We ran DFT-r2SCAN on Sc$_{11}$V$_{8}$C$_{19}$ (R3m) (remark: the magnetic order is undecided) and found that its largest atomic moment is 0.12 μB, its magnetisation is 0.01 T, its size of the spin polarisation at Fermi level is 10 % and its lead of parallel spins over the best other order is 1 meV per magnetic atom. When Sr$_{6}$Mn$_{2}$Fe$_{2}$O$_{13}$ (P4/mmm) is calculated with r2SCAN+U, the largest atomic moment is 3.72 μB, the magnetisation is 0.00 T and the lead of parallel spins over the best other order is -91 meV per magnetic atom. We ran DFT-r2SCAN on Fe$_{3}$Pd$_{4}$ (C2/m) and found that its largest atomic moment is 3.29 μB, its magnetisation is 1.26 T, its size of the spin polarisation at Fermi level is 55 % and its lead of parallel spins over the best other order is 20 meV per magnetic atom. We ran DFT-r2SCAN on Pb$_{3}$CdRu$_{4}$O$_{14}$ (Pmna) (remark: the magnetic order is undecided) and found that its largest atomic moment is 1.13 μB, its magnetisation is 0.02 T, its size of the spin polarisation at Fermi level is 10 % and its lead of parallel spins over the best other order is -42 meV per magnetic atom. When CrFeCo4Si2 (P4/mmm) is calculated with DFT-r2SCAN, the largest atomic moment is 3.01 μB, the magnetisation is 1.33 T, the size of the spin polarisation at Fermi level is 100 % and the lead of parallel spins over the best other order is 93 meV per magnetic atom. Experimentally, Co2Fe0.5Cr0.5Si (alloy, cubic L2_1 Heusler, Fm-3m) has a saturation moment per atom of 1.1 μB (5 K, vibrating sample magnetometry up to 50 kOe). When Fe$_{3}$AlSb (I4/m) is calculated with DFT-r2SCAN, the largest atomic moment is 2.69 μB, the magnetisation is 1.08 T, the size of the spin polarisation at Fermi level is 22 % and the lead of parallel spins over the best other order is 65 meV per magnetic atom. When ReFeIr2 (P4/mmm) is calculated with DFT-r2SCAN, the largest atomic moment is 3.21 μB, the magnetisation is 0.00 T, the size of the spin polarisation at Fermi level is 0.00 % and the lead of parallel spins over the best other order is -16 meV per magnetic atom. We ran DFT-r2SCAN on Rb$_{3}$GdSc$_{2}$O$_{6}$ (C2/m) (remark: the magnetic order is undecided) and found that its largest atomic moment is 6.85 μB, its magnetisation is 0.43 T and its lead of parallel spins over the best other order is 0.0 meV per magnetic atom. When PuO$_{2}$(SO$_{4}$) (plutonyl sulfate) (C2/m) is calculated with r2SCAN+rVV10 (remark: the magnetic order is undecided), the largest atomic moment is 1.61 μB, the magnetisation is 0.20 T and the lead of parallel spins over the best other order is 0.0 meV per magnetic atom. When KCu3Cr6O12 (P-62m) is calculated with DFT-r2SCAN (remark: the magnetic order is undecided), the largest atomic moment is 2.23 μB, the magnetisation is 0.69 T, the size of the spin polarisation at Fermi level is 100 % and the lead of parallel spins over the best other order is 0.0 meV per magnetic atom. When Pd$_{2}$O$_{3}$ (palladium sesquioxide) (Cmmm) is calculated with DFT-r2SCAN, the largest atomic moment is 0.56 μB, the magnetisation is 0.01 T, the size of the spin polarisation at Fermi level is 12 % and the lead of parallel spins over the best other order is -12.8 meV per magnetic atom. When Sr$_{7}$CuBi$_{2}$ (Cmc2$_{1}$) is calculated with r2SCAN+rVV10, the largest atomic moment is 0.12 μB, the magnetisation is 0.03 T and the size of the spin polarisation at Fermi level is 56 %.